Q: What does PBEsol give for Ta12FeOs3 (I4/mmm)?
A: The volume is 16.5 Å³/atom.

Q: What does r2SCAN give for YCo2As2 (I4/mmm)?
A: The energy of formation is -0.74 eV/atom.

Q: What does PBEsol give for GdPdBi (P42/mmc)?
A: The volume is 25.7 Å³/atom.

Q: What does LDA give for CrSb2 (Pnn2) (+2% uniaxial strain parallel to [100])?
A: The net moment is 0.00 μB/atom.
When unstrained CrSb2 (I4/mcm) is measured, the saturation moment per atom is 0.4 μB (saturation moment).